{"formula": "CoMoO6Sr2", "sg": "P2_1/c, No. 14", "xc": "r2SCAN+U", "ρ_calc [g/cm3]": 5.71, "formation energy ΔEcp relative to the most competing phases [meV per atom]": -27}
{"formula": "CaMgNiSn", "sg": "F-43m, No. 216", "xc": "GGA-PBE", "ρ_calc [g/cm3]": 5.07, "formation energy ΔEcp relative to the most competing phases [meV per atom]": 272, "cohesive energy per atom [eV/atom]": 3.02, "density of states at the Fermi energy [per eV per atom]": 0.32}
{"formula": "potassium tungstate", "sg": "P-3m1, No. 164", "measured": "K2WO4 (monoclinic, C2/m): density = 4.208 g/cm³", "xc": "r²SCAN", "ρ_calc [g/cm3]": 4.07, "formation energy ΔEcp relative to the most competing phases [meV per atom]": 31, "cohesive energy per atom [eV/atom]": 5.35}
{"formula": "Co6Fe6Sc", "sg": "C2/m, No. 12", "xc": "r²SCAN", "ΔEf [eV/atom]": -0.2}
{"formula": "Cu2FeVO4", "sg": "P21/m", "xc": "r²SCAN", "calculated bandgap [eV]": 0.1}
{"formula": "As4Gd3Lu", "sg": "Pm-3m, No. 221", "xc": "r²SCAN", "largest local moment [μ_B]": 7.03, "magnetisation μ0M [T]": 0.00, "magnitude of the spin polarisation P at the Fermi energy [%]": 0.0, "E(lowest non-FM order) − E(FM) [meV per magnetic atom]": -4}
{"formula": "CeF4LaTe", "sg": "P6_3mc, No. 186", "xc": "r2SCAN+U", "remark": "the magnetic order is undecided", "largest local moment [μ_B]": 0.95, "magnetisation μ0M [T]": 0.09, "E(lowest non-FM order) − E(FM) [meV per magnetic atom]": 0.0}
{"formula": "ClHMnO", "sg": "Pnma, No. 62", "xc": "r2SCAN+U+rVV10", "average volume per atom [Å^3/atom]": 14}
{"formula": "Ba2NbO6Tl", "sg": "P4mm, No. 99", "xc": "HSE06", "calculated bandgap [eV]": 2.7}
{"formula": "Ca5Se4I2", "sg": "R3m", "xc": "r2SCAN+rVV10", "ΔEf [eV/atom]": -2.2}
{"formula": "B4NScY2", "sg": "R-3m, No. 166", "xc": "GGA-PBE", "incompressibility [GPa]": 170}
{"formula": "CoIrPdTi", "sg": "Pmmm, No. 47", "xc": "r²SCAN", "ρ_calc [g/cm3]": 12.22, "formation energy ΔEcp relative to the most competing phases [meV per atom]": 66, "cohesive energy per atom [eV/atom]": 5.69, "density of states at the Fermi energy [per eV per atom]": 0.40}
{"formula": "Li2PtO3", "sg": "C2/m", "measured": "band gap = 2.3 eV (UV-visible reflectance)", "xc": "G0W0 with spin-orbit coupling", "calculated bandgap [eV]": 4.0}
{"formula": "ZnIn2Te4", "sg": "Fd-3m", "xc": "r²SCAN", "clamped-ion permittivity ε∞ computed with the r2SCAN functional": 11.20}
{"formula": "HfO2", "sg": "P-62m", "measured": "HfO2 (phase not stated): formation enthalpy = -271 kcal/mol (298 K)", "xc": "r²SCAN", "ΔEf [eV/atom]": -3.7}
{"formula": "Tm2TaOs3", "sg": "P63/mmc", "case": "no spin", "xc": "GGA-PBE", "ΔEf [eV/atom]": -0.4}